magnesium metasilicate (No. 12), ε$_{biax}$ = +3% in the (100) plane by LDA -> unit-cell edge length a 12.03 angstrom, b-axis lattice constant 2.970 angstrom, unit cell dimension c 5.736 angstrom, ρ 3.327 g cm⁻³, average nearest-neighbor distance ⟨d$_{NN}$⟩ 1.715 angstrom, minimum first-shell coordination distance d$_{min}$ of Si 1.605 angstrom; vs measured: unstrained MgSiO3 (phase not stated): density = 3.16 g/cm³
LuYCl$_{6}$ (No. 5), uniaxial strain ∥ [100]: +0.5% by PBE+D3(BJ) -> unit-cell edge length a 6.803 angstrom, b-axis lattice constant 11.65 angstrom, unit cell dimension c 6.378 angstrom, ρ 3.348 g cm⁻³, average nearest-neighbor distance ⟨d$_{NN}$⟩ 2.601 angstrom, minimum first-shell coordination distance d$_{min}$ of Cl 2.595 angstrom
paraelectric lithium niobate, ε$_{biax}$ = +0.5% in the (0001) plane by PBE -> unit-cell edge length a 5.248 angstrom, unit cell dimension c 13.73 angstrom, ρ 4.497 g cm⁻³, average nearest-neighbor distance ⟨d$_{NN}$⟩ 1.999 angstrom, minimum first-shell coordination distance d$_{min}$ of Li 2.005 angstrom, d$_{max}$ from Li to its first coordination shell 2.005 angstrom; vs measured: unstrained LiNbO3 (R-3c): a = 5.138, c = 13.499 Å (diffraction); unstrained LiNbO3 (trigonal, R3c): density = 4.644 g/cm³ (293 K)
RuLaSi (No. 129), ε$_{biax}$ = -4.5% in the (001) plane by PBEsol -> unit-cell edge length a 4.020 angstrom, unit cell dimension c 7.385 angstrom, ρ 7.459 g cm⁻³, average nearest-neighbor distance ⟨d$_{NN}$⟩ 2.605 angstrom, minimum first-shell coordination distance d$_{min}$ of Ru 2.377 angstrom, d$_{max}$ from Ru to its first coordination shell 2.377 angstrom; vs measured: unstrained RuLaSi (P4/nmm): a = 4.211, c = 7.078 Å (diffraction)
V$_{4}$HfC$_{3}$ (No. 194), uniaxial strain ∥ [0001]: -2% by r²SCAN -> unit-cell edge length a 2.957 angstrom, unit cell dimension c 23.38 angstrom, ρ 7.850 g cm⁻³, average nearest-neighbor distance ⟨d$_{NN}$⟩ 2.147 angstrom, minimum first-shell coordination distance d$_{min}$ of C 1.998 angstrom, d$_{max}$ from C to its first coordination shell 2.096 angstrom
HfMoN2 (P-6m2), at 9 GPa by PBEsol -> unit-cell edge length a 2.899 angstrom, unit cell dimension c 5.726 angstrom, ρ 12.05 g cm⁻³, average nearest-neighbor distance ⟨d$_{NN}$⟩ 2.171 angstrom, minimum first-shell coordination distance d$_{min}$ of N 2.138 angstrom, d$_{max}$ from N to its first coordination shell 2.269 angstrom
Al$_{3}$CuTi$_{2}$ (No. 8), ε$_{biax}$ = -0.75% in the (010) plane by r²SCAN -> unit-cell edge length a 8.972 angstrom, b-axis lattice constant 3.855 angstrom, unit cell dimension c 5.555 angstrom, ρ 4.439 g cm⁻³, average nearest-neighbor distance ⟨d$_{NN}$⟩ 2.682 angstrom, minimum first-shell coordination distance d$_{min}$ of Ti 2.688 angstrom
AgAu$_{7}$ (No. 47), uniaxial strain ∥ [001]: -0.75% by PBEsol -> unit-cell edge length a 2.903 angstrom, b-axis lattice constant 5.808 angstrom, unit cell dimension c 8.033 angstrom, ρ 18.23 g cm⁻³, average nearest-neighbor distance ⟨d$_{NN}$⟩ 2.868 angstrom, minimum first-shell coordination distance d$_{min}$ of Ag 2.864 angstrom